Simulation summary

orthorhombic LiB6C [Amm2] by DD-RSH-CAM -> calculated width of the largest electronic gap close to E_F 2.321 eV, calculated electronic gap between occupied and empty levels 2.321 eV
orthorhombic Ca6Zn5Sn [Immm], neutral C interstitial defect, 24 atoms/cell by DFT-r2SCAN -> greatest distance moved by any host atom 0.137 Å
hexagonal MoN [P6_3/mmc], Rh atom occupying a Mo lattice site (site 1 of 2), substituted fraction x = 1/16 by DFT-PBEsol -> near-Fermi-level density of states (DOS, window half-width ≈ 0.4 eV) 0.429 states/eV per atom
(110)-oriented tetragonal Sr3BeN2O surface [P4/mmm], film thickness 7.9 Å by HISS -> IP 3.54 eV
La2Zn2In3 [P21/m] by HISS -> near-Fermi-level density of states (DOS, window half-width ≈ 0.4 eV) 0.299 states/eV per atom
rutile SnO2, Cu atom occupying a Sn lattice site, substituted fraction x = 1/8 by SCAN+rVV10 (remark: doubtful: the moment doesn't fit the electron count, so bands are partly filled on this k-mesh) -> net spin magnetic moment per cell 0.507 Bohr magnetons, largest atomic spin magnetic moment 0.279 Bohr magnetons
trigonal ScInAl2N4 [P3m1], neutral In vacancy defect, 32 atoms/cell by DFT (LDA) -> net spin magnetic moment per cell 2.904 Bohr magnetons, largest atomic spin magnetic moment 0.588 Bohr magnetons
Mg2GaAl3O8 [R3m], neutral Al-on-Mg antisite (4-fold site), 56-atom cell, from the pure elements by r²SCAN+rVV10 (remark: doubtful: it includes the strain energy of another functional's geometry) -> formation energy 1.13 eV
tetragonal MnN [I4/mmm] by BEEF-vdW -> near-Fermi-level density of states (DOS, window half-width ≈ 0.4 eV) 0.488 states/eV per atom, largest atomic spin magnetic moment 3.019 Bohr magnetons; vs experimental value: MnN (θ, tetragonally distorted rocksalt, I4/mmm): ordered moment 3.3 μB (for Mn, 298 K, neutron powder diffraction)
alpha-Ti [P63/mmc], (10-11) surface, 11.0 Å film by DFT (LDA) (remark: doubtful: it includes the strain energy of another functional's geometry) -> specific surface energy 2.16 J m-2; vs experimental value: Ti (P63/mmc): mean surface energy 1.7 J/m²
HfZrAsP [P63mc], Ti substituting for Zr, 1 in 8 by OFR2 (remark: doubtful: it includes the strain energy of another functional's geometry) -> energy of substitution 0.69 eV
(0001)-oriented rhombohedral Pd3AuBi6Sb2 surface [R-3], film thickness 4.0 Å by DFT-r2SCAN -> average nearest-neighbor distance ⟨d_NN⟩ 2.855 Å, slab thickness between the outermost nuclei 1.879 Å, minimum atomic pair distance r_min 2.845 Å
trigonal Co5Pd4Ni [P3m1] by AM05 -> enthalpy of formation 0.09 eV/atom
orthorhombic ZrSnSe4 [Cmc2_1], nanosheet, number of layers: 3 by DFT (LDA) -> calculated direct gap E_g,dir 0.502 eV
hexagonal VGaO3 [P6_3/mmc] by SevenNet-0 (machine-learned potential) (remark: doubtful: the cell is unstable against strain in DFT) -> single-crystal elastic constant C44 53.64 GPa, Poisson's ratio (Hill) 0.389, longitudinal sound velocity v_l (polycrystalline) 6.714 km s⁻¹, shear sound speed (polycrystalline) 2.866 km s⁻¹, elastic Debye temperature θ_D 435.1 K
orthorhombic Sc4AsBi3 [Cmmm], neutral Bi vacancy defect (site 2 of 2), 32 atoms/cell by v2-sregTM -> near-Fermi-level density of states (DOS, window half-width ≈ 0.4 eV) 0.326 states/eV per atom
(110)-oriented monoclinic CaBiS2Br surface [C2/m], film thickness 7.7 Å by DFT-r2SCAN -> specific surface energy 0.40 J m-2
(100)-oriented tetragonal BaMg2Si2 surface [I4/mmm], film thickness 9.2 Å by DFT-r2SCAN -> specific surface energy 0.94 J m-2
(10-10)-oriented hexagonal Nb2PdAl3 surface [P6_3/mmc], film thickness 13.5 Å by vdW-DF-C09 -> near-Fermi-level density of states (DOS, window half-width ≈ 0.2 eV) 0.592 states/eV per atom
α-BiFeO3, B atom occupying a Fe lattice site, substituted fraction x = 1/8 by HISS -> calculated width of the largest electronic gap close to E_F 4.168 eV, calculated electronic gap between occupied and empty levels 4.168 eV, net spin magnetic moment per cell 5 Bohr magnetons, largest atomic spin magnetic moment 4.149 Bohr magnetons
Ga5AlP6 [Pmm2], Se substituting for P (site 1 of 4), 1 in 12 by SOGGA11 -> calculated width of the largest electronic gap close to E_F 0.786 eV, calculated electronic gap between occupied and empty levels 0.000 eV
(001)-oriented perovskite GdCrO3 surface, film thickness 10.5 Å by HISS (remark: not the ground state) -> calculated energy band gap 4.36 eV; vs experimental value: GdCrO3 (Pnma): optical gap 3.21 eV (from a Tauc plot for a direct gap, at an unstated temperature, by diffuse reflectance, on a powder)
orthorhombic LuHf2In5 [Cmmm] by OFR2 (remark: doubtful: it includes the strain energy of another functional's geometry) -> enthalpy of formation -0.20 eV/atom
(010)-oriented orthorhombic Sc3CoCu2 surface [Cmmm], film thickness 13.4 Å by DFT-PBEsol -> specific surface energy 1.37 J m-2
tetragonal Ac3O4I [P4/mmm], neutral I vacancy defect, pure-element reservoirs, 32-atom supercell by r²SCAN+D3(BJ) -> formation energy 4.46 eV
Hf2Pt2GaBi [I-42d], (110) surface, 6.7 Å film by DFT (LDA) -> work function φ 4.46 eV
ZrTiSnS6, nanosheet by TM -> electron affinity 5.86 eV
Au8AgIn2 [Immm], (001) surface, 5.9 Å film by DFT-HSE06 (remark: doubtful: it includes the strain energy of another functional's geometry) -> specific surface energy 0.83 J m-2
trigonal CsGeO6I [P312], neutral Li interstitial defect, 27 atoms/cell by DFT-HSE06 -> greatest distance moved by any host atom 0.154 Å
rhombohedral BiInO3 [R3c] by DFT-r2SCAN -> V/N 14.5 A^3/atom; vs experimental value: BiInO3 (Pna21): volume 13.99 Å³/atom (diffraction)
(100)-oriented monoclinic Fe10Si surface [C2/m], film thickness 5.0 Å by DFT-r2SCAN -> calculated energy band gap 0.00 eV
Sr2BN2F [Pnma], Lu substituting for Sr (9-fold site), 1 in 16 by HLE16 -> calculated width of the largest electronic gap close to E_F 3.985 eV, calculated electronic gap between occupied and empty levels 0.000 eV